Simulation summary

triclinic C22H2F10O2S3 [P-1] by MS1 (remark: doubtful: it includes the strain energy of another functional's geometry) → E_form -0.4 eV atom⁻¹
rhombohedral Al8PAs5Sb2 [R3m], -0.5% biaxial strain parallel to (11-20) by DFT-PBEsol (remark: doubtful: the gap is so narrow that the bands may be inverted) → electron effective mass 0.35 mₑ
rhombohedral Mn2PdNiSb2 [R3m], -1% biaxial strain parallel to (0001) by DFT-PBEsol → density of states within about 0.2 eV of the Fermi energy 0.255 states/eV per atom, spin polarisation in the vicinity of the Fermi level 82.61 %, highest spin moment of any atom 3.756 Bohr magnetons, E(ε) − E(0) 2.017 meV per atom, mean in-plane normal stress in the tension-positive convention -1.830 GPa
monoclinic BiVSe4 [C2/m], in the BiTaSe4 lattice by HSE06+D3(BJ) → computed E_gap 0.0 eV
trigonal BeSe [P-3m1], in the BeS lattice by HSE06+D3 → electron effective mass 0.46 mₑ
cubic NaSrHfNbO6 [F-43m] by DFT (LDA) → computed E_gap 2.5 eV
rhombohedral Bi2Sn3Sb6 [R3m], pressurized to 2 GPa by hybrid DFT (HSE06) → density of states within about 0.4 eV of the Fermi energy 0.316 states/eV per atom
hexagonal MnSe [P6_3/mmc] by TM (remark: not the ground state) → V/N 19 A^3/atom [observed: MnSe (P63mc): volume 24.70 Å³/atom (diffraction)]
rhombohedral Pb2Zn2S3Se [R3m] by DFT-PBEsol → E_form -0.5 eV atom⁻¹
CrRu2MgZn [Pmmn], +2.25% biaxial strain in the (100) plane by DFT (r2SCAN) → density of states within about 0.4 eV of the Fermi energy 0.698 states/eV per atom, E(ε) − E(0) 8.855 meV per atom, mean in-plane normal stress in the tension-positive convention 4.353 GPa
cubic SrNbS3 [Pm-3m] by PET-MAD-S 1.6 (machine-learned potential) → E_form -1.6 eV atom⁻¹
orthorhombic WCrNi [Imma], -1% biaxial strain parallel to (010) by DFT (r2SCAN) → longest Cr bond length in the first coordination shell 2.363 angstrom, ε⊥ (normal to the (010) plane) 1.087 %
Cu2HgSiS4 [I-42m] by DFT (r2SCAN) → E_form -0.5 eV atom⁻¹
tetragonal LuMn2Sn2 [I4/mmm], -1.5% biaxial strain parallel to (100) by hybrid DFT (HSE06) (remark: not the ground state) → density of states within about 0.2 eV of the Fermi energy 0.521 states/eV per atom, highest spin moment of any atom 4.360 Bohr magnetons, E(ε) − E(0) 2.928 meV per atom, mean in-plane normal stress in the tension-positive convention -1.445 GPa
tetragonal CSe2 [P4_2/mnm], pressurized to 4 GPa by HSE06+D3 → computed E_gap 2.0 eV
tetragonal Zn2SnSe4 [I-4] by OFR2 (remark: doubtful: it includes the strain energy of another functional's geometry) → E_form -0.6 eV atom⁻¹